Computed values

HfZrS<sub>3</sub>Se in No. 156, (0001)-plane biaxial strain: +3.6% | PBE+D3(BJ) | lattice parameter along the a axis 3.774 Å | lattice constant c 11.46 Å | volumetric mass density 5.226 g/cm³ | mean NN distance 2.595 Å | minimum first-shell distance around Se 2.710 Å | distance from selenium to the furthest atom in its first coordination sphere 2.710 Å
indium(III) nitride (InN), (11-20)-plane biaxial strain: +1% | PBEsol | lattice parameter along the a axis 3.558 Å | lattice constant c 5.774 Å | volumetric mass density 6.825 g/cm³ | mean NN distance 2.164 Å | minimum first-shell distance around N 2.164 Å | distance from nitrogen to the furthest atom in its first coordination sphere 2.176 Å; vs measured: unstrained InN (P63mc): a = 3.533, c = 5.692 Å; unstrained InN (wurtzite, P63mc): density = 6.88 g/cm³ (300 K)
PbCd2SeTe2 in Imm2, at 6 GPa | r2SCAN | lattice parameter along the a axis 4.290 Å | b lattice parameter 4.585 Å | lattice constant c 19.84 Å | volumetric mass density 6.521 g/cm³ | mean NN distance 2.702 Å | minimum first-shell distance around Se 2.590 Å
W3MoO12 in Pmm2 | PBEsol | lattice parameter along the a axis 5.320 Å | b lattice parameter 10.64 Å | lattice constant c 3.937 Å | volumetric mass density 6.253 g/cm³ | mean NN distance 1.826 Å | minimum first-shell distance around Mo 1.719 Å
ScInGa2O6 in P3m1, at 6 GPa | PBEsol | lattice parameter along the a axis 3.284 Å | lattice constant c 12.00 Å | volumetric mass density 5.855 g/cm³ | mean NN distance 1.993 Å | minimum first-shell distance around In 2.168 Å | distance from indium to the furthest atom in its first coordination sphere 2.178 Å
L10 FePt in P4/mmm, +0.8% biaxial strain in the (001) plane | PBE | lattice parameter along the a axis 2.746 Å | lattice constant c 3.741 Å | volumetric mass density 14.78 g/cm³ | mean NN distance 2.696 Å | minimum first-shell distance around Fe 2.696 Å | distance from iron to the furthest atom in its first coordination sphere 2.746 Å; vs measured: unstrained FePt (P4/mmm): a = 2.722, c = 3.7 Å (diffraction); unstrained FePt (tetraferroplatinum, P4/mmm): density = 15.07 g/cm³
NaGe<sub>2</sub>N<sub>3</sub> in No. 36, -2.25% uniaxial strain parallel to [010] | PBE | lattice parameter along the a axis 10.04 Å | b lattice parameter 5.718 Å | lattice constant c 5.210 Å | volumetric mass density 4.672 g/cm³ | mean NN distance 1.924 Å | minimum first-shell distance around Ge 1.814 Å; vs measured: NaGe2N3 (Cmc21): a = 9.866, b = 5.783, c = 5.122 Å (powder, time-of-flight neutron diffraction, on the paper's own axes)
Li<sub>2</sub>NbBiO<sub>6</sub> in No. 148 | PBEsol | lattice parameter along the a axis 5.211 Å | lattice constant c 14.31 Å | volumetric mass density 6.095 g/cm³ | mean NN distance 1.972 Å | minimum first-shell distance around Bi 2.109 Å | distance from bismuth to the furthest atom in its first coordination sphere 2.109 Å
Ni<sub>11</sub>Ge<sub>2</sub>Se<sub>4</sub> in No. 99, (001)-plane biaxial strain: -2.4% | rev-vdW-DF2 | lattice parameter along the a axis 3.515 Å | lattice constant c 18.57 Å | volumetric mass density 8.006 g/cm³ | mean NN distance 2.380 Å | minimum first-shell distance around Ni 2.293 Å | distance from nickel to the furthest atom in its first coordination sphere 2.670 Å
Ba<sub>3</sub>V<sub>2</sub>AlO<sub>9</sub> in No. 8 | PBE+U | lattice parameter along the a axis 9.852 Å | b lattice parameter 5.614 Å | lattice constant c 6.938 Å | conventional unit cell angle β 90.80 °
AlB<sub>3</sub>N<sub>2</sub>P<sub>2</sub> in No. 156, at 1.5 GPa | PBE+D3(BJ) | lattice parameter along the a axis 2.694 Å | lattice constant c 12.19 Å | volumetric mass density 3.238 g/cm³ | mean NN distance 1.729 Å | minimum first-shell distance around B 1.544 Å | distance from boron to the furthest atom in its first coordination sphere 1.636 Å
beta-tin(II) selenide, (010)-plane biaxial strain: +1% | rev-vdW-DF2 | lattice parameter along the a axis 4.304 Å | b lattice parameter 11.75 Å | lattice constant c 4.321 Å | volumetric mass density 6.006 g/cm³ | mean NN distance 2.734 Å | minimum first-shell distance around Se 2.734 Å; vs measured: unstrained SnSe (orthorhombic distorted rock salt, Pnma): density = 6.18 g/cm³ (300 K)
In<sub>2</sub>AlAs<sub>3</sub> in No. 6, -2.4% uniaxial strain parallel to [100] | r2SCAN | lattice parameter along the a axis 7.124 Å | b lattice parameter 4.251 Å | lattice constant c 10.36 Å | volumetric mass density 5.096 g/cm³ | mean NN distance 2.525 Å | minimum first-shell distance around In 2.580 Å
Hf2N2S in P-3m1 | PBE | lattice parameter along the a axis 3.588 Å | lattice constant c 6.426 Å | volumetric mass density 9.668 g/cm³ | mean NN distance 2.257 Å
BaSrZr2O6 in Amm2, +1.5% biaxial strain in the (001) plane | PBEsol | lattice parameter along the a axis 8.442 Å | b lattice parameter 5.972 Å | lattice constant c 5.832 Å | volumetric mass density 5.686 g/cm³ | mean NN distance 2.227 Å | minimum first-shell distance around Zr 2.071 Å
InCuO in No. 95, at 3 GPa | r2SCAN | lattice parameter along the a axis 4.735 Å | lattice constant c 9.214 Å | volumetric mass density 6.248 g/cm³ | mean NN distance 1.980 Å | minimum first-shell distance around Cu 1.819 Å | distance from copper to the furthest atom in its first coordination sphere 1.819 Å